{"compound": "Nb1 Rh8", "space_group": "I4/mmm", "method": "r2SCAN+rVV10", "heat of formation [eV/atom]": -0.24}
{"compound": "Sc2 Se2 Te1", "space_group": "Immm", "method": "r2SCAN", "heat of formation [eV/atom]": -1.77}
{"compound": "Ag1 Ba1 Bi1 Se3", "space_group": "P2_1/c", "method": "HSE06", "heat of formation [eV/atom]": -1.00}
{"compound": "Bi7Ti4NbO21", "space_group": "C2", "method": "r2SCAN+rVV10", "heat of formation [eV/atom]": -2.31}
{"compound": "La3 N1 Pb1", "space_group": "Pm-3m", "method": "r2SCAN+rVV10", "heat of formation [eV/atom]": -1.13}
{"compound": "GeBrF3", "space_group": "Cmc21", "method": "HSE06+D3", "heat of formation [eV/atom]": -2.00}
{"compound": "Cu1 Mn2 O6", "space_group": "P-31m", "method": "r2SCAN+U", "heat of formation [eV/atom]": -1.25}
{"compound": "CaIr4Si3", "space_group": "P4/mmm", "method": "r2SCAN", "heat of formation [eV/atom]": -0.85}
{"compound": "Ca1 Ge1 Hf1 O5", "space_group": "C2/c", "method": "r2SCAN", "heat of formation [eV/atom]": -3.01}
{"compound": "Cu1 Ga1 Zr4", "space_group": "I422", "method": "r2SCAN", "heat of formation [eV/atom]": -0.31}
{"compound": "MgZnS2", "space_group": "P-4m2", "method": "r2SCAN+rVV10", "heat of formation [eV/atom]": -1.29}
{"compound": "Ca1 Mg5 O6", "space_group": "C2/m", "method": "r2SCAN", "heat of formation [eV/atom]": -2.95}
{"compound": "ZnRe2O8", "space_group": "P-3m1", "method": "vdW-DF3-opt2", "heat of formation [eV/atom]": -1.71}
{"compound": "LaCoGe", "space_group": "P4/nmm", "system": "no spin", "method": "r2SCAN", "heat of formation [eV/atom]": -0.54}
{"compound": "Ca1 Ge1 Te2", "space_group": "R-3m", "method": "r2SCAN", "heat of formation [eV/atom]": -0.89}
{"compound": "Ba2 Cl2 Te1", "space_group": "P-3m1", "method": "r2SCAN+rVV10", "heat of formation [eV/atom]": -2.65}
{"compound": "Na1 O1 Rb1", "space_group": "P4/nmm", "method": "r2SCAN+rVV10", "heat of formation [eV/atom]": -1.28}
{"compound": "orthorhombic MnCoSi", "method": "r2SCAN", "heat of formation [eV/atom]": -0.46}
{"compound": "Fe6 Ge6 Yb1", "space_group": "P6/mmm", "method": "r2SCAN", "heat of formation [eV/atom]": -0.20}
{"compound": "Hf1 N1 Nb1", "space_group": "P4/nmm", "method": "PBEsol", "heat of formation [eV/atom]": -1.21}
{"compound": "Ga1 O3 Si1", "space_group": "P4_32_12", "method": "r2SCAN", "heat of formation [eV/atom]": -2.36}
{"compound": "F5 K1 Te1", "space_group": "Pbcm", "method": "r2SCAN+rVV10", "heat of formation [eV/atom]": -2.61}
{"compound": "orthorhombic perovskite CaZrO3", "method": "r2SCAN+rVV10", "heat of formation [eV/atom]": -3.65, "experiment": "formation enthalpy = -1776 kJ/mol (powder, 298.15 K, hydrofluoric acid solution calorimetry)"}
{"compound": "Fe3 Ni2", "space_group": "P4/mmm", "method": "r2SCAN", "heat of formation [eV/atom]": -0.07}
{"compound": "ScIn3S6", "space_group": "I41/amd", "method": "r2SCAN+rVV10", "heat of formation [eV/atom]": -1.11}
{"compound": "RePd3", "space_group": "P-6m2", "method": "r2SCAN+rVV10", "heat of formation [eV/atom]": 0.01}
{"compound": "Si1 Ta2 V3", "space_group": "P6_3/mmc", "method": "r2SCAN", "heat of formation [eV/atom]": -0.37}
{"compound": "Hf1 O6 Sb1 Sc1", "space_group": "P312", "method": "r2SCAN", "heat of formation [eV/atom]": -2.85}
{"compound": "Ag2MgSiSe4", "space_group": "Pc", "method": "r2SCAN+rVV10", "heat of formation [eV/atom]": -0.60}
{"compound": "Al3 La5 Ni2", "space_group": "Cmcm", "method": "r2SCAN", "heat of formation [eV/atom]": -0.42}
{"compound": "O8 Sc1 V2 Y1", "space_group": "I-4m2", "method": "r2SCAN+U", "heat of formation [eV/atom]": -3.13}
{"compound": "Mn2 Pd3", "space_group": "I4/mmm", "method": "revTPSS", "heat of formation [eV/atom]": -0.31}